First-principles data

Task: estimate the DFT-PBEsol result for a (100) slab of Cu2Sb-type manganese aluminum germanide in P4/nmm (film 3.8 angstroms in thickness).
Answer: specific surface energy 1.62 J m⁻²

Task: estimate the PET-OMat-S (machine-learned potential) result for the (100) surface of MgIn3 in I4/mmm (11.5 Å film).
Answer: specific surface energy 0.41 J m⁻²

Task: estimate the DFT-PBEsol result for a (100) slab of NiPdGe2 (nickel palladium germanide) in Pmn21 (film 7.0 angstroms in thickness).
Answer: workfunction 4.62 eV

Q: What does rev-vdW-DF2 give for tin-site antimony in SnGeSe2 in Pmc21 (-0.5% biaxial strain in the (001) plane (indexed on the ordered cell), 12.5% Sb doping)?
A: The theoretical largest gap near EF is 0.443 eV and the theoretical HOMO-LUMO energy gap ΔEHL is 0.000 eV.

Task: estimate the DFT-PBE result for aluminum-site magnesium in scandium aluminate in R3c (1 out of 8).
Answer: total spin magnetic moment of the cell 0.968 μ_B and highest spin magnetic moment among all atomic sites 0.062 μ_B

Q: What does DFT-r2SCAN give for zinc-site gold in chalcopyrite-type zinc germanium phosphide (25% Au substitution)?
A: The unit-cell parameter a is 5.439 Å, the unit cell dimension c is 10.85 Å, the avg. dopant–NN distance (4 neighbors) is 2.396 Å and the relative change in volume per atom is 0.907 %.

Q: What does revPBE+D3(BJ) give for neutral arsenic on the phosphorus site in ZnSiPAs in R3m (vs. pure elements, 28 atoms/cell) (remark: doubtful: it includes the strain energy of another functional's geometry)?
A: The defect formation energy is 0.52 eV.

Task: estimate the DFT-PBE result for a (10-10) slab of AgNiSn2 intermetallic in P-3m1 (film 7.2 angstroms in thickness).
Answer: specific surface energy 0.80 J m⁻²

Task: estimate the DFT-PBEsol result for scheelite-type PWO.
Answer: unit-cell parameter a 5.465 Å, unit cell dimension c 11.91 Å, theoretical density 8.499 g cm⁻³, ⟨dNN⟩ 1.932 Å and mean W–neighbor distance (4 nearest neighbors) 1.800 Å
Measurements on it find a = 5.462, c = 12.048 Å (PbWO4-I, scheelite type) and a density of 8.3 g/cm³ (scheelite, single crystal).

Q: What does DFT-HSE06 give for the (101) surface of ZrO2 in P42/nmc (11.8 Å film)?
A: The VBM depth below vacuum is 7.76 eV.

Q: What does DFT-PBEsol give for cobalt-site platinum (6-fold site) in Ti4Co7Ge6 (titanium cobalt germanide) in Im-3m (1 out of 14) (remark: doubtful)?
A: The DOS near EF (about ±0.4 eV) is 0.647 states/eV per atom.

Q: What does HSE06@PBE give for a neutral Ge interstitial in Ge2SiN4 in Pm (28-atom cell)?
A: The theoretical largest gap near EF is 2.512 eV and the theoretical HOMO-LUMO energy gap ΔEHL is 2.512 eV.

Task: estimate the PET-OMat-S (machine-learned potential) result for Ga2In3P2As3 in R3m (remark: without LO-TO splitting).
Answer: highest phonon wavenumber at q = 0 (without LO–TO splitting) 316 cm^-1

Task: estimate the DFT (LDA) result for HgCsSbSe2S in Cmc21.
Answer: theoretical density 6.140 g cm⁻³, ⟨dNN⟩ 2.734 Å, unit-cell parameter a 4.166 Å, b lattice parameter 15.26 Å, unit cell dimension c 10.98 Å and mean Se–neighbor distance (3 nearest neighbors) 2.756 Å

Q: What does DFT-PBE give for a (11-20) slab of TaNbC2 (tantalum niobium carbide) in P-6m2 (film 5.6 angstroms in thickness)?
A: The ⟨dNN⟩ is 2.086 Å, the slab thickness d between the centres of the outermost atoms is 4.146 Å and the shortest nearest-neighbor distance is 2.041 Å.

Task: estimate the DFT-PBEsol result for cristobalite-like germanium diselenide in I-42d.
Answer: unit-cell parameter a 5.761 Å, unit cell dimension c 9.642 Å, theoretical density 4.785 g cm⁻³, ⟨dNN⟩ 2.378 Å and shortest nearest-neighbor distance 2.378 Å
Measurements on GeSe2 (I-42d) find a = 5.731, c = 9.691 Å (powder X-ray diffraction). Measurements on GeSe2 (amorphous) find a density of 4.16 g/cm³ (293 K).